DFT results

Within r²SCAN, monoclinic ordered CdPtSi<sub>0.75</sub>Ge<sub>0.25</sub> [Pm, no. 6] is found to have a mean distance from Si to its 4 nearest neighbours of 2.500 Å and a mean distance from Ge to its 4 nearest neighbours of 2.602 Å.
Within HSE06, titanium-site bismuth (Bi<sub>Ti</sub>) in tetragonal Mg<sub>2</sub>TiO<sub>4</sub> (1 in 4) (remark: doubtful) is found to have a net spin moment of the cell of 0.000 μB and a largest spin moment on one atom of 0.000 μB.
Gallium-site zinc (Zn<sub>Ga</sub>) in tetragonal ordered Fe<sub>2</sub>Ga<sub>0.5</sub>Al<sub>2.5</sub> [P4/mmm, no. 123] (1 in 4) was studied in r²SCAN (remark: doubtful), where its substitution energy equals -1.0 eV.
Fe7Co [P4/mmm] was studied in GGA-PBEsol, where its volume equals 11 Å³/atom.
the (100) tetragonal double perovskite Sr<sub>2</sub>ZnWO<sub>6</sub> surface (11.1 Å film) was studied in HSE12s, where its calculated smallest direct gap equals 4.180 eV.
Within LDA, a neutral vacant aluminum site (Va<sub>Al</sub>) (site 1 of 2) in rhombohedral ScGa<sub>3</sub>Al<sub>2</sub>N<sub>6</sub> [R3, no. 146] (48-atom cell, from the pure elements) (remark: doubtful: it includes the strain energy of another functional's geometry) is found to have a defect formation energy of 9.7 eV.
monoclinic HfPt<sub>2</sub>NiSi<sub>4</sub> [Pm, no. 6] was studied in r²SCAN, where its lattice constant a equals 5.417 Å, its lattice constant b equals 3.707 Å and its lattice constant c equals 5.946 Å.
Selenium-site antimony (Sb<sub>Se</sub>) in orthorhombic LiH<sub>2</sub>SeI [Pmma, no. 51] (1 in 8) was studied in HSE06, where its calculated gap between filled and empty levels equals 1.853 eV and its net spin moment of the cell equals 1 μB.
Within r2SCAN+rVV10, molybdenum-site niobium (Nb<sub>Mo</sub>) (8-fold site) in tetragonal TaMo<sub>4</sub> [I4/mmm, no. 139] (1 in 20) (remark: doubtful: the average over energy may be far from the value at the Fermi level itself, and can even change the other way) is found to have a density of states within about 0.4 eV of the Fermi level of 0.432 states/eV per atom.
Within HSE06, the (100) tetragonal SrAu<sub>2</sub>ZnGa surface [I-4m2, no. 119] (10.7 Å film) (remark: doubtful: it includes the strain energy of another functional's geometry) is found to have a surface energy of 0.9 J/m2.
Neutral antisite iron on the zinc sublattice (Fe<sub>Zn</sub>) in cubic TiFe<sub>4</sub>Zn [F-43m, no. 216] (24-atom cell, from the pure elements) was studied in GGA-PBEsol (remark: doubtful), where its defect formation energy equals 0.3 eV.
Within r2SCAN+rVV10, the (001) tetragonal YC<sub>2</sub> surface [I4/mmm, no. 139] (15.4 Å film) is found to have a calculated band gap of 0.0 eV. In the lab, bulk YC2 (I4/mmm) shows a band gap of 0 eV (a metal, no gap).
Within mBEEF, scandium-site titanium (Ti<sub>Sc</sub>) in trigonal ScIn<sub>2</sub>N<sub>3</sub> [P-3m1, no. 164] (1 in 4) is found to have a net spin moment of the cell of 0.958 μB and a largest spin moment on one atom of 0.795 μB.
Within GGA-PBEsol, the (110) cubic CoNiAs surface [F-43m, no. 216] (9.5 Å film) is found to have a calculated band gap of 0.0 eV.
Within HSE12s, the (110) surface of MgZr2Mo [P4/mmm] (7.2 Å film) is found to have a work function of 4.0 eV.
A neutral vacant molybdenum site (Va<sub>Mo</sub>) (site 2 of 3) in orthorhombic TiMo<sub>3</sub>Te<sub>8</sub> [Pmm2, no. 25] (24-atom cell, from the pure elements) was studied in HSE06 (remark: doubtful: it includes the strain energy of another functional's geometry), where its defect formation energy equals 3.7 eV.
Germanium-site gallium (Ga<sub>Ge</sub>) (5-fold site) in tetragonal Ca<sub>2</sub>Zn<sub>4</sub>AlGe<sub>3</sub> [P-4m2, no. 115] (1 in 12) was studied in r²SCAN, where its lattice constant a equals 4.159 Å, its lattice constant c equals 10.90 Å, its mean distance from the doped site to its 5 nearest neighbours equals 2.502 Å and its change in volume per atom equals -0.166 %.
Within r²SCAN, a neutral H interstitial in Au6AgSn [P-6m2] (24-atom cell) is found to have a largest shift of a host atom of 0.189 Å.
Palladium-site zinc (Zn<sub>Pd</sub>) in tetragonal Sc<sub>2</sub>Pd<sub>2</sub>Ag [P4/mbm, no. 127] (1 in 12) was studied in rMS-RPBEl, where its density of states within about 0.4 eV of the Fermi level equals 0.654 states/eV per atom.
Within r²SCAN, the (010) orthorhombic WMoIrAg surface [Pmm2, no. 25] (20.2 Å film) is found to have a mean distance to the nearest neighbour of 2.679 Å, a distance between the film's outermost nuclei of 18.37 Å and a shortest distance between two atoms of 2.546 Å.
The (100) surface of Ti2TaW2Mo4 [C2/m] (12.7 Å film) was studied in HSE06 (remark: doubtful: it includes the strain energy of another functional's geometry), where its surface energy equals 3.3 J/m2.
Within GGA-PBEsol, the (110) surface of Au13Cu2 [P-1] (7.9 Å film) is found to have a surface energy of 1.3 J/m2.
A (110) film of Cs<sub>2</sub>NaTiBr<sub>6</sub> (about 8 Å thick) was studied in GGA-PBEsol, where its ionization energy equals 4.0 eV.
Within HISS, monoclinic Li<sub>2</sub>CaBr<sub>4</sub> [C2/m, no. 12] is found to have a mean electron mass of 0.38 m_e.